Calculated properties

Formula; Symmetry; System; Method; Remark; Result; observed
stishovite (SiO2); -; -; HSE06@PBE; -; computed band gap 7.16 eV; optical gap = 8.75 eV (single crystal, 290 K, optical absorption threshold)
Li2VAlO4; Pmmn; (100) slab, d_slab = 10.1 Å; r²SCAN+D3(BJ); doubtful: it includes the strain energy of another functional's geometry; surface energy 0.98 J/m²; -
SrAgNiAs2; I-4m2; -; r²SCAN; doubtful: it includes the strain energy of another functional's geometry; formation energy from the elements -0.51 eV/atom; -
Pt2Si3; P6_3/mmc; Zn_{Pt}, 1-in-12 replacement; r²SCAN; -; density of electronic states g(E) within roughly 0.4 eV on either side of the Fermi level 0.259 states/eV per atom; -
AuCuSn2; P-3m1; (10-10) slab, d_slab = 11.0 Å; WC; -; density of electronic states g(E) within roughly 0.2 eV on either side of the Fermi level 0.471 states/eV per atom; -
MgPb; C2/m; -; GGA-PBEsol; -; "lattice parameter along the a axis 11.31 Å; length of lattice vector b 3.431 Å; c 5.385 Å; mass per unit volume 7.606 g/cm³; average nearest-neighbor distance ⟨d_NN⟩ 3.107 Å; β (conventional cell) 104.7 °"; -
KTiSe2; R3m; (11-20) slab, d_slab = 7.5 Å; GGA-PBEsol; -; total magnetic moment per atom 0.24 μ_B/atom; -
CrB; Cmcm; (001) surface, 8.7 Å film; GGA-PBEsol; -; "density of electronic states g(E) within roughly 0.2 eV on either side of the Fermi level 0.757 states/eV per atom; degree of spin polarisation around E_F 14.20 %; largest on-site spin moment 1.216 μB"; -
C14 Laves phase NbFe2; -; -; GGA-PBEsol; doubtful; "lattice parameter along the a axis 4.700 Å; c 7.732 Å"; a = 4.82, c = 7.87 Å (MgZn2 type (C14))
Rb2KCrF6; Fm-3m; -; GGA-PBE; -; lattice parameter along the a axis 8.968 Å; a = 8.817 Å (diffraction)
ReSTe; F-43m; -; GGA-PBE; -; formation energy from the elements -0.38 eV/atom; -
Li4NH; I41/a; (001) surface, 4.9 Å film; PBE0@PBE; -; IP 3.68 eV; -
IrCu; P4/mmm; (110) slab, d_slab = 15.0 Å; r²SCAN; doubtful: it includes the strain energy of another functional's geometry; surface energy 2.32 J/m²; -
AgSbTeSe; I-4m2; -; r²SCAN; doubtful: the cell and its end members may not have kept one structure; mixing enthalpy with respect to P4/mmm AgSbTe2 and P4/mmm AgSbSe2 18.41 meV per atom; -
SnSeTe; -; free-standing 2D crystal; RPBE+D3; -; workfunction 5.09 eV; -
Ga2In3As5; R3m; -; r²SCAN+rVV10; doubtful: it includes the strain energy of another functional's geometry; formation energy from the elements -0.36 eV/atom; -
cubic Laves phase HfNi2; -; Au_{Ni}, 1-in-16 replacement; RPBE; -; density of electronic states g(E) within roughly 0.4 eV on either side of the Fermi level 0.777 states/eV per atom; -
BaSnF6; R-3; (11-20) surface, 7.6 Å film; GGA-PBE; -; electron affinity 4.03 eV; -
Al3SbAs2; Cm; -; GGA-PBEsol; -; computed band gap 1.02 eV; -
SnSi2GeO8; P1; -; GGA-PBEsol; doubtful: two programs disagree under PBEsol; "ν_H -0.044; polycrystalline longitudinal sound velocity 3.484 km/s; v_t (polycrystal) 2.515 km/s; Debye temperature Θ_D from the average sound velocity 325.0 K"; -
InGaAlAs3; Cm; -; PET-OMAD-S+D3(BJ) (machine-learned potential); -; bulk modulus B 66 GPa; -
MgCdZn2S4; P3m1; Hg_{Cd}, 1-in-4 replacement; r²SCAN; -; "lattice parameter along the a axis 3.936 Å; c 12.98 Å; average distance from the dopant site to its 4 nearest neighbors 2.525 Å; ΔV/V (per-atom volumes) 0.124 %"; -
CdHgSSe; P3m1; (11-20) slab, d_slab = 4.2 Å; HSE; -; IP 6.24 eV; -
InGaN2; Cm; -; GGA-PBEsol; -; directional harmonic mean hole mass ⟨1/m_h*⟩⁻¹ 0.175 mₑ; -